Simulation summary

* ordered Hf<sub>0.5</sub>Zr<sub>0.5</sub>O<sub>2</sub> (R-3m): DFT (PBEsol) volume 10.7 Å³/atom
* SnSe2O6 (P21/c): SevenNet-l3i5 (machine-learned potential) volume 16.0 Å³/atom
* PdCu5Sn6 (P-3m1): AM05 volume 18.4 Å³/atom
* GaN<sub>2</sub>Y (Pmc2<sub>1</sub>): DFT-LDA volume 13.9 Å³/atom
* GeC (Cm): MACE-MPA-0 (machine-learned potential) volume 13.0 Å³/atom
* ordered BiTe<sub>0.5</sub>Se<sub>0.5</sub> (P3m1), uniaxial [1-100] strain of -4.5%: PBE+D3(BJ) volume 30.8 Å³/atom
* SiTa (Cmmm): DFT (PBEsol) volume 15.4 Å³/atom
* C<sub>2</sub>HfNb (Fd-3m): MACE-MPA-0 (machine-learned potential) volume 11.9 Å³/atom
* Ti3Zn (Pm-3m): r2SCAN meta-GGA volume 16.0 Å³/atom
* CuAu-ordered In<sub>0.5</sub>Ga<sub>0.5</sub>Sb: DFT (PBEsol) volume 31.5 Å³/atom
* MoNbPt<sub>2</sub> (Pm), +1% (001) biaxial strain: DFT (PBEsol) volume 15.6 Å³/atom
* alpha-P<sub>2</sub>W, under an applied pressure of 4.5 GPa: r2SCAN meta-GGA volume 14.4 Å³/atom; vs measured: P2W (C2/m) at ambient pressure: volume 14.60 Å³/atom (diffraction)